Simulation summary

We ran MACE-MPA-0 (machine-learned potential) on LaInH6 (lanthanum indium hydride) (space group R-3m, rhombohedral) and found that its lowest q = 0 optical phonon frequency ν_opt (minus sign if imaginary) is 79.84 1/cm.

We ran rMS-RPBEl on HfPdCoGa intermetallic (space group F-43m, cubic) and found that its magnetic moment per atom is 0.44 μB/atom.

When Cd7Al intermetallic (space group Fm-3m, cubic) is calculated with PBEsol+D3(BJ)-ATM (remark: doubtful), the near-Fermi-level density of states (DOS, window half-width ≈ 0.2 eV) is 0.326 states/eV per atom.

When FePtNi4 (space group Cmmm) is calculated with r²SCAN, the formation energy from the elements is -0.14 eV/atom.

We ran r²SCAN on Zr2PdSi2 (zirconium palladium silicide) (space group Immm, orthorhombic) and found that its mean atomic volume is 17.0 Å3/atom.

When X2-scandium oxyorthosilicate (under biaxial strain of +1.5% in the (001) plane, other dimensions fixed) is calculated with TASK, the calculated VBM–CBM gap is 5.62 eV.

When Ba2ZnS3 (barium zinc sulfide) (space group Pnma, orthorhombic) (under biaxial strain of +1.6% in the (001) plane, other dimensions fixed) is calculated with optB88-vdW, the electron effective mass is 0.59 m₀.

We ran HSE on CuAuAgSn2 (space group P3m1) and found that its formation energy from the elements is 0.10 eV/atom.

When IrRh6Zn intermetallic (space group P4/mmm, tetragonal) is calculated with HSE, the calculated VBM–CBM gap is 0.00 eV.

When LaAuAg intermetallic (space group I4mm, tetragonal) is calculated with HSE, the calculated VBM–CBM gap is 0.00 eV.

We ran OFR2 on Zr2Ir3CuSi4 (zirconium iridium copper silicide) (space group P-4m2, tetragonal) and found that its mean atomic volume is 15.4 Å3/atom.

When Co4 Ge2 Si2 Ta3 (space group Immm, orthorhombic) is calculated with HSE, the mean atomic volume is 13.0 Å3/atom.

We ran GGA-PBEsol on LiNbO2 (space group P63/mmc) (-2.4% uniaxial strain along [11-20]) and found that its mean atomic volume is 9.3 Å3/atom. In experiments on unstrained LiNbO2 (P63/mmc), the volume is 9.66 Å³/atom (diffraction).

When Rb2NaCrI6 (rubidium sodium chromium iodide) (space group P-3m1, trigonal) is calculated with SevenNet-l3i5 (machine-learned potential), the formation energy from the elements is -1.13 eV/atom.

We ran HSE on In6WO12 (indium tungsten oxide) (space group R-3, rhombohedral) and found that its calculated lowest direct band-gap energy E_dir is 3.775 eV.

When Ge3 Pt2 Se5 (space group R-3m, rhombohedral) is calculated with PET-MAD-S 1.6 (machine-learned potential), the Hill shear modulus is 29.40 GPa, the Hill Young's modulus EH is 78.58 GPa, the elastic constant C11 is 121.5 GPa, the elastic constant C12 is 64.72 GPa, the elastic constant C13 is 65.69 GPa and the elastic constant C33 is 92.58 GPa.